Simulation summary

InKP<sub>2</sub>S<sub>7</sub> (space group C2), at 0.5 GPa
functional: HSE06
computed direct gap E<sub>g</sub>,dir: 3.244 eV

Fe7Ni2 (space group P-3m1)
functional: PBEsol
magnetic moment: 2.14 μB per atom

AsO<sub>16</sub>P<sub>3</sub>Sc<sub>2</sub>V<sub>2</sub> (space group Cm), spins ferromagnetic
functional: r2SCAN0
computed E<sub>gap</sub>: 4.71 eV

I<sub>4</sub>KSb (space group C2/m), +0.75% biaxial strain in the (100) plane
functional: rev-vdW-DF2
mean atomic volume: 42.9 Å^3/atom

okayamalite (B<sub>2</sub>Ca<sub>2</sub>O<sub>7</sub>Si), +1% uniaxial strain along [100]
functional: PBEsol
electron effective mass m*: 0.56 mₑ

ordered Sn<sub>0.2</sub>Ge<sub>0.8</sub>S<sub>0.4</sub>Te<sub>0.6</sub> (space group Cm)
functional: r2SCAN
remark: doubtful: it includes the strain energy of another functional's geometry
ΔH<sub>f</sub>: -0.09 eV per atom

Ba<sub>6</sub>LiMg (space group I4/mmm)
functional: r2SCAN
B<sub>0</sub>: 10 GPa

Fe<sub>6</sub>SiZn (space group R-3m)
functional: PBEsol
electronic DOS in a window of about ±0.2 eV centered on the Fermi energy: 0.895 states/eV per atom
spin polarization P close to the Fermi level: -22.31 %
highest spin moment of any atom: 2.315 Bohr magnetons

InSe (indium monoselenide) (space group P6<sub>3</sub>/mmc), started as wurtzite
functional: HSE06+D3(BJ)
remark: doubtful: it includes the strain energy of another functional's geometry
ΔH<sub>f</sub>: -0.33 eV per atom
expt.: InSe (phase not stated): formation enthalpy -28 kcal/mol (298 K)

F<sub>6</sub>RhZn (space group P3)
functional: r2SCAN
computed E<sub>gap</sub>: 0.00 eV

C8H8OSe2 (space group P-1), at 1 GPa
functional: rVV10
remark: doubtful
electron effective mass m*: 3.26 mₑ

Ba<sub>4</sub>NbNiO<sub>8</sub> (space group Cmmm)
functional: r2SCAN
electron effective mass m*: 0.90 mₑ

η-AuSn<sub>4</sub> (space group Ccce), +3.6% uniaxial strain along [100], other dimensions held
functional: PBEsol
electronic DOS in a window of about ±0.2 eV centered on the Fermi energy: 0.488 states/eV per atom
uniaxial stress σ (positive in tension): 3.076 GPa

CoNi<sub>3</sub> (space group P-6m2), +1% biaxial strain in the (0001) plane
functional: N12
magnetic moment: 0.83 μB per atom
expt.: unstrained Co0.25Ni0.75 (alloy, Fm-3m): saturation moment per atom 0.89 μB

K<sub>2</sub>MnS<sub>2</sub> (space group Ibam), -1.5% uniaxial strain along [100]
functional: PBEsol
harmonic mean of the directional hole effective masses: 0.974 mₑ
highest spin moment of any atom: 4.056 Bohr magnetons
strain energy per atom: 0.538 meV atom⁻¹
uniaxial stress σ (positive in tension): -0.348 GPa
expt.: unstrained K2MnS2 (orthorhombic K2MnS2 type, Ibam): ordered moment 2.279 μB (single crystal, for Mn, 4 K, single-crystal neutron diffraction)

CoGaNi<sub>2</sub> (space group P4/mmm)
functional: PBEsol+DMFT
maximum PM-phase persistent d-shell moment: 0.871 Bohr magnetons
maximum equal-time d-shell moment: 1.569 Bohr magnetons
quasiparticle mass renormalisation: 2.211

In<sub>5</sub>Ni (space group I4/mcm), +1.5% biaxial strain in the (001) plane, other dimensions held
functional: N12
electronic DOS in a window of about ±0.4 eV centered on the Fermi energy: 0.384 states/eV per atom

MgPb<sub>3</sub>SSe<sub>2</sub>Te (space group C2/m)
functional: PBEsol
ΔH<sub>f</sub>: -0.61 eV per atom

ordered Ba<sub>0.5</sub>Sr<sub>0.5</sub>SnCl<sub>6</sub> (space group R-3m)
functional: PBEsol
mass density: 2.837 g cm⁻³
nearest-neighbor distance averaged over all atoms: 2.522 Å
lattice constant a: 10.90 Å
c-axis lattice parameter: 15.14 Å
mean distance between the Cl site and its first-shell neighbors: 2.449 Å

GeH<sub>4</sub> (germane) (space group P2<sub>1</sub>2<sub>1</sub>2<sub>1</sub>)
functional: LDA
E<sub>onset</sub> (α = 10 μm⁻¹): 5.950 eV
589 nm reflectivity: 7.663 %
real part of the complex refractive index at 589 nm: 1.766
optical constant k at λ = 589 nm: 0.000
real part of the complex refractive index at 193 nm: 2.979
optical constant k at λ = 193 nm: 1.059

ordered NaIn<sub>0.5</sub>Ga<sub>0.5</sub>Se<sub>2</sub> (space group I-4)
functional: HSE06
electron effective mass m*: 0.23 mₑ

BaCaPb4 (space group Pnma), +4.5% biaxial strain in the (010) plane, other dimensions held
functional: r2SCAN
electronic DOS in a window of about ±0.4 eV centered on the Fermi energy: 0.504 states/eV per atom
strain energy per atom: 28.33 meV atom⁻¹
mean in-plane stress σ<sub>∥</sub> (positive = tensile): 2.533 GPa

Nb4HgAlC2 (space group P-6m2)
functional: r2SCAN
589 nm reflectivity: 45.87 %
real part of the complex refractive index at 589 nm: 3.263
optical constant k at λ = 589 nm: 2.437
real part of the complex refractive index at 193 nm: 1.998
optical constant k at λ = 193 nm: 2.279

Se<sub>4</sub>Te<sub>2</sub>VW<sub>2</sub> (space group P3m1)
functional: TASK
magnetic moment: 0.11 μB per atom